DFT results

ReAsSe (space group Pmn2$_{1}$) by DFT-HSE06 => calculated VBM–CBM gap 0.0 eV
wurtzite ZnO by r2SCAN+rVV10 => hydrostatic piezoelectric charge coefficient 0.1 pC/N, lowest principal piezoelectric d coefficient (E ∥ polar axis) -6.4 pC/N, largest shear piezoelectric strain constant 18.2 pC/N, max. thickness-shear k² 16.5 %
ordered Mg$_{0.5}$Zn$_{0.5}$O (space group P4/mmm) by a calculation of effective masses (r2SCAN on HSE06's structure, without spin-orbit coupling) => m$_{h}$* along the lightest direction 0.49 m_e, m$_{h}$* along the heaviest direction 1.66 m_e, separation ΔE between the top valence band and the next lower band at the hole band edge 0.14 eV, minimum CB to CB+1 separation ΔE$_{min}$ around the CBM 5.00 eV, smallest energy separation to the next band among states near the valence band maximum 0.09 eV
NaCu$_{2}$NbS$_{4}$ (space group P-42m) by DFT-HSE06 => calculated VBM–CBM gap 2.7 eV
Sc$_{2}$CCl (space group P6$_{3}$/mmc) by DFT-PBEsol => electron-phonon resistivity at 300 K 28 uOhm cm
CsTaB$_{2}$O$_{6}$ (space group Cm) by DFT-HSE06 => heat of formation -2.7 eV atom⁻¹
RbBiSF$_{2}$ (space group C2/m) by r2SCAN+rVV10 => atomic volume 22 Å³/atom
Sm$_{2}$ThAlC (space group P4$_{2}$/mmc) by DFT-r2SCAN (remark: 4f levels left out) => calculated VBM–CBM gap 0.0 eV
Cs$_{2}$NaSbS$_{4}$ (space group I-42m) by r2SCAN+rVV10 => heat of formation -1.0 eV atom⁻¹
rhombohedral LaFeO$_{3}$ by r2SCAN+U => electron density-of-states effective mass 25.68 m_e, minimum CB to CB+1 separation ΔE$_{min}$ around the CBM 0.03 eV, lightest principal electron mass 14.77 m_e, electron effective mass in the heaviest direction 19.19 m_e, splitting between the lowest and next conduction bands at the conduction band minimum 0.06 eV, m*$_{DOS}$,h 3.49 m_e
NiAlSi$_{2}$P$_{4}$ (space group I-42m) by DFT-r2SCAN => atomic volume 18 Å³/atom
RhSn (space group P-62m) by phonons alone in PBEsol, at 300 K => electron mean free path at 300 K 25.5 nm
Li$_{3}$H$_{2}$ (space group R-3m) by r2SCAN, from the optical spectrum => plasma frequency of the Drude term 3.71 eV
In3Se4 (space group P-3m1) by r2SCAN+rVV10 => atomic volume 29 Å³/atom
TaFeAs (space group F-43m), temperature: 300 by Boltzmann equation in r2SCAN => isotropic average of the lattice thermal conductivity at 300 K at the r2SCAN level 27.6 W/(m K)
YbNi$_{2}$P$_{2}$ (space group I4/mmm) by DFT-r2SCAN => line resistivity at 8 nm linewidth and 300 K (square cross-section, r2SCAN) 17.5 uOhm cm
Sr$_{8}$H$_{8}$I$_{5}$Br$_{3}$ (space group P4mm) by r2SCAN+rVV10 => crystallographic density D$_{x}$ 4.52 g/cc, energy relative to the most stable decomposition products 3 meV atom⁻¹, cohesive energy E$_{c}$ 3.39 eV atom⁻¹
Al$_{2}$SeS$_{2}$ (space group Cc) by r2SCAN+rVV10 => m$_{h}$* along the heaviest direction 4.53 m_e, separation ΔE between the top valence band and the next lower band at the hole band edge 1.33 eV, minimum CB to CB+1 separation ΔE$_{min}$ around the CBM 0.34 eV, smallest energy separation to the next band among states near the valence band maximum 1.04 eV
Ti$_{4}$InC$_{3}$ (space group R-3m) by DFT-r2SCAN => net magnetic moment μ 0.0 Bohr magnetons per atom
NaMgVO$_{4}$ (space group Cmcm) by DFT-HSE06 => calculated direct band gap 5.33 eV
PdAg$_{2}$Au (space group P4/mmm) by DFT-PBE => net magnetic moment μ 0.0 Bohr magnetons per atom
Cs$_{2}$TlSb (space group Fm-3m) by DFT-HSE06 => calculated VBM–CBM gap 0.6 eV
LiBaSb (space group P-6m2) by r2SCAN+rVV10 => heat of formation -1.1 eV atom⁻¹
KBF$_{4}$ (space group F-43m) by r2SCAN+rVV10 => atomic volume 15 Å³/atom [measured: KBF4 (Pnma): volume 13.90 Å³/atom (diffraction)]